DFT results

Calculations on LuScTi₂O₇ (C2, monoclinic) with SevenNet-0+D3(BJ) (machine-learned potential) yield an E_form of -3.4 eV atom⁻¹. Calculations on CaMg₃Te₄ (P4̄3m, cubic) with GGA-PBEsol yield an E_form of -0.9 eV atom⁻¹. Calculations on Ba₂GeO₄ (Ama2, orthorhombic) (on the lattice of Sr2GeO4) with PBE0 yield a calculated E_gap of 6.4 eV. In the lab, NbSe2Br2 (C2/m) shows a volume of 25.58 Å³/atom (293 K, diffraction). With rev-vdW-DF2, we obtain for NbSe₂Br₂ (C2/m, monoclinic) an average volume per atom of 26 A^3/atom. Calculations on AgBiSTe (R3m, rhombohedral) (on the lattice of NaBiSTe) with GLLB-SC yield a calculated minimum direct energy gap of 1.527 eV. With r²SCAN, we obtain for InGa₅ScSb₇ (R3m, rhombohedral) an E_form of -0.3 eV atom⁻¹. With r²SCAN, we obtain for HgSnSTe (C2/m, monoclinic) (on the lattice of PbSnSTe) a N(E) within ~0.2 eV of EF of 0.463 states/eV per atom. With TM, we obtain for ordered TiNiGe₀.₅Si₀.₅ (R3m, rhombohedral) an electron band mass of 0.86 m0. With r²SCAN, we obtain for CuV2O4 (Fd-3m) (remark: not the ground state) an average volume per atom of 10 A^3/atom. Calculations on Mg2NiN2 (C2/m) (+1.5% biaxial strain in the (001) plane) with GGA-PBEsol yield a lowest optical phonon frequency at Γ (imaginary shown as negative) of 135.9 cm-1. With PET-MAD-S 1.6 (machine-learned potential), we obtain for AgTlSe₂ (R3̄m, rhombohedral) (+2.4% biaxial strain in the (11-20) plane) (remark: without LO-TO splitting) a highest optical phonon frequency at Γ of 118 cm-1. Calculations on CuBOSe (Cc) (at 3 GPa) with GGA-PBEsol yield an average volume per atom of 12 A^3/atom.